DFT results

With r²SCAN, we obtain for CoGa3 [P42/mnm] an energy of formation of -0.19 eV/atom. Experiment gives it a formation enthalpy of -117.6 kJ/mol (powder, 298 K, direct synthesis calorimetry).

With r²SCAN, we obtain for HfEu₂O₄ [P2₁/c] a largest atomic moment of 6.65 μB, a magnetisation of 1.56 T and a lead of parallel spins over the best other order of 3 meV per magnetic atom.

Calculations on InHfSe3 [P-3m1] with HSE06 yield a calculated band gap of 1.26 eV.

With HSE06, we obtain for Na₂GeTeO₆ [P3̄1c] a calculated band gap of 4.96 eV.

Calculations on Sr3FeSbO7 [I4mm] with r²SCAN+U yield a largest atomic moment of 3.86 μB, a magnetisation of 0.00 T and a lead of parallel spins over the best other order of -198 meV per magnetic atom.

With vdW-DF-cx, we obtain for α-SnSe [Pnma] a calculated least direct gap of 0.54 eV. Experiment gives it a smallest direct gap of 1.07 eV (orthorhombic (GeS-type, Pnma), single crystal, 20 K, photoreflectance).

With HSE06, we obtain for Cu₂B₂SeS₃ [C2] a calculated band gap of 2.54 eV.

Calculations on CoZrAs [R3m] (wavelength: 633, thickness: 10) with r²SCAN yield a share of sunlight that a flat surface absorbs of 51 %, a share of daylight that a film 10 nm thick passes of 19 % and a width of the hyperbolic range of photon energy of 0.00 eV.

With r²SCAN+D4, we obtain for Pt₂C₂O₂Cl₃ [P1] (spin polarization neglected) a density of 5.01 g/cm³.

With HSE06, we obtain for Lu₂LiNaO₄ [P2/c] a volume of 12.4 Å³/atom.

With r²SCAN, we obtain for HgCsBr₃ [P6₃/mmc] an energy of formation of -1.17 eV/atom.

With r²SCAN+rVV10, we obtain for AgTi3Te6 [P-31m] a calculated band gap of 0.00 eV.

Calculations on Co₃WB₄ [Pm] with r²SCAN yield a density of 9.89 g/cm³, a cohesive energy of 6.07 eV/atom and a states at Fermi level of 0.382 per eV per atom.

With r²SCAN+rVV10, we obtain for CuSr₂O₄ [I4/mmm] a density of 5.59 g/cm³, an energy above competing phases of 26 meV/atom, a cohesive energy of 4.84 eV/atom and a states at Fermi level of 0.19 per eV per atom.

Calculations on IrMo₂B₂ [P4/mbm] with PBE yield a calculated band gap of 0.00 eV.

With r²SCAN, we obtain for Al₄PtIrRh₂ [P4/mmm] a density of 10.71 g/cm³, an energy above competing phases of 32 meV/atom, a cohesive energy of 5.85 eV/atom and a states at Fermi level of 0.21 per eV per atom.

With r²SCAN+rVV10, we obtain for Be₂NaF₅ [C2] a net moment of 0.00 μB/atom.

With r²SCAN, we obtain for technetium tetrafluoride [I4̄2m] a volume of 14.7 Å³/atom.

Calculations on Sr2Bi2Sn3I10 [R3m] with r²SCAN+rVV10 yield a volume of 41.6 Å³/atom.

With r²SCAN, we obtain for Al₆Ni₃Si [R3̄m] (spin polarization neglected) a calculated band gap of 0.00 eV.

Calculations on BeScGe [P6₃/mmc] with r²SCAN yield a density of 4.50 g/cm³, a cohesive energy of 4.55 eV/atom and a states at Fermi level of 0.41 per eV per atom.

Calculations on InYCs₂Cl₆ [Fm3̄m] with HSE06 yield a calculated least direct gap of 3.96 eV.

With PBE, we obtain for Be₄Ni₃Co [P4/mmm] an energy of formation of -0.46 eV/atom.

Calculations on ScO(OH) [Pmn21] with HSE06 yield a net moment of 0.00 μB/atom.

With PBE, we obtain for barium fluoride [Cmcm] a volume of 19.0 Å³/atom. Experiment gives BaF2 (Fm-3m) a volume of 19.86 Å³/atom (diffraction).

With r²SCAN, we obtain for MnY₂Si₂ [Ibam] a density of 4.29 g/cm³, an energy above competing phases of 160 meV/atom, a cohesive energy of 4.78 eV/atom and a states at Fermi level of 0.16 per eV per atom.

With r²SCAN+U+rVV10, we obtain for RuMnNaBr₆ [P312] a net moment of 0.00 μB/atom.

Calculations on Co(OH)2 [Cmc21] with r²SCAN+rVV10 yield an energy of formation of -1.07 eV/atom. When Co(OH)2 (phase not stated) is measured, the formation enthalpy is -539.7 kJ/mol (precipitated).

Calculations on Ir₂Ta₃B₆ [Amm2] (spin polarization neglected) with PBE yield a volume of 10.4 Å³/atom.

With r²SCAN, we obtain for In₃Na₂ [P4₁32] a calculated band gap of 0.00 eV.

Calculations on Cu₃Bi₂S₅ [R3̄m] with r²SCAN yield a density of 6.00 g/cm³, a cohesive energy of 3.41 eV/atom and a states at Fermi level of 0.304 per eV per atom.

With r²SCAN+U, we obtain for ZnFeTi2O6 [P1] (remark: the magnetic order is undecided) a largest atomic moment of 3.39 μB, a magnetisation of 0.00 T and a lead of parallel spins over the best other order of 0.0 meV per magnetic atom.